Calculated properties

| formula | symmetry | method | cell volume per atom [Å³/atom] | lab value |
|---|---|---|---|---|
| Ag2TiO3 | C2/m | r²SCAN+rVV10 | 13.1 | Ag2TiO3 (C2/c): volume = 13.18 Å³/atom (diffraction) |
| CsPH2 | Imm2 | r²SCAN | 26.9 | - |
| Li2TiTeO6 | R-3 | r²SCAN | 10.7 | - |
| Hf2N2S | P-3m1 | r²SCAN+rVV10 | 14.1 | - |